PBEsol predicts that ordered Cd0.875Mg0.125Se (space group P3m1) has a heat of formation of -0.6 eV/atom.
SevenNet-0 (machine-learned potential) predicts that ordered W0.5Mo0.5O3 (space group P21/m) (pressurized to 12 GPa) has an average volume per atom of 14 Å³ per atom.
As measured, unstrained YAlO3 (Pnma) has a static permittivity of 16 (298 K). PBEsol gives YAlO3 (space group R-3c) (-0.5% biaxial strain in the (0001) plane) a static relative permittivity of 62.
LAK gives SnPbSSe (space group R3m) (+0.8% biaxial strain parallel to (0001)) (remark: doubtful: it relaxed to a cell whose proportions differ from the given one's by over 8%) an average volume per atom of 31 Å³ per atom.
In experiments on InN (P63mc), the volume is 15.39 Å³/atom (diffraction). PBEsol gives rock-salt InN (space group Fm-3m) an average volume per atom of 12 Å³ per atom.
PBE gives IrV2HfO8 (space group C2/m) a theoretical density of 7.644 g/cm³, an average nearest-neighbour interatomic distance of 1.941 angstrom, a lattice parameter a of 9.397 angstrom, a unit-cell parameter b of 5.871 angstrom, a cell parameter along the c axis of 4.730 angstrom and a lattice angle β of the conventional cell of 90.30 °.
MACE-MPA-0 (machine-learned potential) gives Ba8Bi4OH2 (space group I4/mmm) an elastic stiffness coefficient c44 of 12.62 GPa, a Poisson's ratio (Hill) of 0.242, an aggregate compressional wave velocity VP of 2.914 km s⁻¹, a polycrystalline transverse sound velocity of 1.701 km s⁻¹ and a Debye temperature (elastic) of 169.3 K.
r2SCAN0 predicts that YGa5N6 (space group P3m1) has a calculated Eg of 3.5 eV.
PBE+D3(BJ) predicts that WVSSe3 (space group P3m1) (+1% biaxial strain parallel to (0001)) has an electronic DOS in a window of about ±0.2 eV centered on the Fermi energy of 0.205 states/eV per atom, a spin polarization near EF of -34.32 %, a maximum atom-resolved spin moment of 0.839 Bohr magnetons, an energy difference ΔE with respect to the unstrained lattice of 2.310 meV atom⁻¹ and an average in-plane stress (tensile positive) of 2.138 GPa.
SevenNet-l3i5 (machine-learned potential) gives a two-dimensional crystal of MoSeTe a frequency of the lowest Γ-point optical mode (negative values denote imaginary frequencies) of 100.9 1/cm.
r2SCAN+D3(BJ) gives CdS (space group P-6m2) an energy relative to zinc blende of 272.8 meV atom⁻¹.
PET-OMAD-S+D3(BJ) (machine-learned potential) predicts that Hf2P2S (space group P-3m1) (remark: doubtful: it relaxed to a cell whose proportions differ from the given one's by over 8%) has a heat of formation of -1.0 eV/atom.
In experiments on TiO2 (I41/amd), the smallest direct gap is 3.5 eV (anatase). PW91 predicts that anatase titanium dioxide (space group I41/amd) has a calculated minimum direct band gap of 2.477 eV.
PBEsol predicts that ordered Sn0.5Si0.5C (space group P63mc) (under uniaxial strain of -1% in the [0001] direction) has a direction-averaged optical dielectric constant of 8.383.
Experimentally, Bi2S3 (Pnma) has a volume of 24.91 Å³/atom (diffraction). LDA gives Bi2S3 (space group R-3m) an average volume per atom of 25 Å³ per atom.
LDA predicts that HfTiGeSi3 (space group C2) (+1% uniaxial strain along [100]) has an electronic DOS in a window of about ±0.2 eV centered on the Fermi energy of 0.347 states/eV per atom.
PBE+D3(BJ) gives Ga2BaAs2 (space group P21/c) (+2.4% biaxial strain parallel to (001)) a calculated Eg of 1.0 eV.
GFN1-xTB (tight binding) predicts that ordered Si0.5Ge0.5 (space group I-4m2) (+3% strain along the [110] axis, no transverse cell relaxation) has a frequency of the lowest Γ-point optical mode (negative values denote imaginary frequencies) of 75.61 1/cm.
PBEsol gives ordered KTa0.5Nb0.5O3 (space group P4/mmm) (+0.5% biaxial strain parallel to (110)) an energy difference ΔE with respect to the unstrained lattice of 0.664 meV atom⁻¹ and an average in-plane stress (tensile positive) of 1.927 GPa.
PBE predicts that ordered Hf0.25Zr0.75O2 (space group P-4m2) has a lattice parameter a of 3.617 angstrom, a cell parameter along the c axis of 10.56 angstrom, a theoretical density of 6.976 g/cm³ and an average nearest-neighbour interatomic distance of 2.075 angstrom.
PBEsol predicts that alpha-cesium fluorosulfite ((001) plane strained biaxially by -3%, remaining dimensions unchanged) has an average nearest-neighbour interatomic distance of 1.842 angstrom, a minimum first-shell distance around F of 1.753 angstrom and a maximum distance from F to its first-shell neighbors of 1.753 angstrom.
PBE gives Zr3SiO8 (space group C2/m) a Zr-site bond length averaged over the 6 nearest neighbours of 2.111 angstrom.
SCAN predicts that FeCoZnSi (space group F-43m) (at 9 GPa) has a N(EF) of 0.528 states/eV per atom, a Fermi-surface average of vF of 3.852 10⁵ m/s, a spin polarization near EF of -53.98 % and a maximum atom-resolved spin moment of 2.650 Bohr magnetons.
AM05 gives HfSi2GeO8 (space group Cm) an average volume per atom of 11 Å³ per atom.
PBE gives Fe21Hf2C6 (space group Fm-3m) an average volume per atom of 10 Å³ per atom.
PBEsol gives Mg2SbCl (space group P3m1) an electron band mass of 0.21 m_0.
PBEsol predicts that ScIn2GaN4 (space group Cm) (-1.5% biaxial strain in the (001) plane, other dimensions held) (remark: doubtful) has an orientationally averaged effective hole mass (harmonic average) of 1.142 m_0.
PBE predicts that Ti3TaSi3Ge (space group Pm) has a heat of formation of -0.6 eV/atom.
MACE-MPA-0+D3(BJ) (machine-learned potential) gives Mo2Se3Te (space group Imm2) (+3% biaxial strain in the (010) plane) an average volume per atom of 22 Å³ per atom.
vdW-DF gives MgLiH2 (space group P4/mmm) an average volume per atom of 12 Å³ per atom.
PBE predicts that InZnPt6 (space group P4/mmm) has a theoretical density of 17.65 g/cm³, an average nearest-neighbour interatomic distance of 2.791 angstrom, a lattice parameter a of 5.660 angstrom, a cell parameter along the c axis of 3.967 angstrom and an In-site bond length averaged over the 12 nearest neighbours of 2.842 angstrom.
MACE-MPA-0 (machine-learned potential) gives ordered Hf0.75Zr0.25S2 (space group Immm) an average volume per atom of 23 Å³ per atom.